HoCu2In (Fm-3m): calculated and measured properties

Volume. Calculations give 17.31 Å³/atom with r²SCAN+rVV10, 17.18 Å³/atom with GGA-PBEsol, 18.47 Å³/atom with MACE-MPA-0 (machine-learned potential) and 17.57 Å³/atom with r²SCAN. Measurements give 17.77 Å³/atom (diffraction).

Lattice constant a. Calculations give 6.536 Å with GGA-PBEsol. In the lab it is 6.576 Å (diffraction).